formula	symmetry	expt.	method	remark	result
orthorhombic O4 Sc1 V1	Cmcm	O4 Sc1 V1 (I41/amd): volume = 11.72 Å³/atom (diffraction)	r²SCAN	-	volume 13.0 Å³/atom
Li3MgTaO5	P-1	-	r²SCAN	-	volume 9.4 Å³/atom
Y2Si3O3N4	P-421m	-	r²SCAN	-	formation energy -2.34 eV/atom
rhombohedral Ag3 As2 Rb3	R-3m	-	HSE	-	calculated band gap 1.89 eV
crystal of GaAs with beryllium doping of 10^16.6 per cm³, thermally annealed at 550 °C following 720 °C growth at anion share 0.4 under hydrogen at 10^−1 bar	-	-	VASP (PBEsol with hybrid band edges)	in holes, at the solubility limit	log10 of the doping limit per cm³ 19.66
Li2PtAs	F-43m	-	r2SCAN+rVV10	-	magnetic moment 0.00 μB/atom
lithium-doped CuGaO2 with a dopant concentration of 10^18.5 cm⁻³, grown at 970 °C with anion and copper shares of 0.54 and 1 respectively	-	-	VASP (PBEsol with hybrid band edges)	-	log10 of the compensating charge per cm³ 17.93
tetragonal O6 Se4 Th5	I4/mmm	-	r²SCAN	-	volume 18.3 Å³/atom